Simulation summary

Calculations on Cd substituting for Ga in In5Ga3As8 (P3m1) (1 in 6) with HSE06 hybrid DFT yield a calculated widest band gap in the vicinity of the Fermi level of 0.286 eV and a calculated E_gap (HOMO-LUMO) of 0.000 eV.
With HSEsol, we obtain for thortveitite-type scandium digermanate a calculated widest band gap in the vicinity of the Fermi level of 6.250 eV and a calculated E_gap (HOMO-LUMO) of 6.250 eV.
Calculations on a substitutional Cd impurity at the Mo site in molybdic anhydride-II (No. 11) (1 in 8) with rVV10 yield a calculated widest band gap in the vicinity of the Fermi level of 1.083 eV and a calculated E_gap (HOMO-LUMO) of 0.115 eV. In the lab, undoped MoO3 (orthorhombic alpha-MoO3, Pnma) shows a band gap of 3.2 eV.
Calculations on a neutral Al antisite on the In site (site 7 of 7) in In7AlP6As2 (No. 160) (48-atom cell) with GW (G₀W₀@r²SCAN) yield a calculated widest band gap in the vicinity of the Fermi level of 1.071 eV and a calculated E_gap (HOMO-LUMO) of 1.071 eV.
Calculations on Mg2Cd4ZnSe7 (No. 160) with HSE06 hybrid DFT yield a calculated widest band gap in the vicinity of the Fermi level of 1.901 eV and a calculated E_gap (HOMO-LUMO) of 1.901 eV.
Calculations on MgZn2Te3 (No. 119) with GW (G₀W₀@r²SCAN) yield a calculated widest band gap in the vicinity of the Fermi level of 2.675 eV and a calculated E_gap (HOMO-LUMO) of 2.675 eV.
Calculations on cubic zirconium pyrovanadate (No. 205) with TASK yield a calculated widest band gap in the vicinity of the Fermi level of 3.383 eV and a calculated E_gap (HOMO-LUMO) of 3.383 eV. In experiments on ZrV2O7 (Pa-3), the optical gap is 2.05 eV (ceramic, 298 K, UV-vis absorption).
Calculations on chalcopyrite AgAlS2 (I-42d) with RS-DDH yield a calculated widest band gap in the vicinity of the Fermi level of 3.446 eV and a calculated E_gap (HOMO-LUMO) of 3.446 eV. Experimentally, AgAlS2 (I-42d) has a band gap of 3.13 eV (chalcopyrite).
With DD-r²SCANH, we obtain for Al5PSb4 (No. 160) a calculated widest band gap in the vicinity of the Fermi level of 1.142 eV and a calculated E_gap (HOMO-LUMO) of 1.142 eV.
Calculations on CsCaHF2 (P4/mmm) with optB88-vdW yield a calculated widest band gap in the vicinity of the Fermi level of 4.473 eV and a calculated E_gap (HOMO-LUMO) of 4.473 eV.
Calculations on a neutral In antisite on the K site (site 1 of 2) in K2InBiCl6 (No. 146) (30-atom cell) with HSE06 hybrid DFT yield a calculated widest band gap in the vicinity of the Fermi level of 2.997 eV and a calculated E_gap (HOMO-LUMO) of 2.997 eV.
Calculations on a substitutional Mo impurity at the Y site in Y3ScO6 (No. 148) (1 in 12) with HISS yield a calculated widest band gap in the vicinity of the Fermi level of 4.286 eV, a calculated E_gap (HOMO-LUMO) of 4.286 eV, a total magnetic moment per cell of 3 μB and a highest spin magnetic moment among all atomic sites of 2.058 μB.
Calculations on a substitutional P impurity at the O site (site 2 of 3) in Sr2Sn3O8 (No. 12) (1 in 16) with ωB97X yield a calculated widest band gap in the vicinity of the Fermi level of 6.520 eV, a calculated E_gap (HOMO-LUMO) of 6.520 eV, a total magnetic moment per cell of 1 μB and a highest spin magnetic moment among all atomic sites of 0.379 μB.
Calculations on ScSbO4 (No. 109) with BLYP yield a calculated widest band gap in the vicinity of the Fermi level of 1.385 eV and a calculated E_gap (HOMO-LUMO) of 1.385 eV.
Calculations on Hf substituting for V in zircon-type ScVO4 (I41/amd) (1 in 8) with OFR2 yield a calculated widest band gap in the vicinity of the Fermi level of 2.741 eV and a calculated E_gap (HOMO-LUMO) of 0.000 eV. In experiments on undoped ScVO4 (I41/amd), the optical gap is 3.49 eV (77 K, lowest band of the luminescence excitation spectrum).
Calculations on GeSi8C (Cm) with PBE0-1/3 yield a calculated widest band gap in the vicinity of the Fermi level of 1.396 eV and a calculated E_gap (HOMO-LUMO) of 1.396 eV.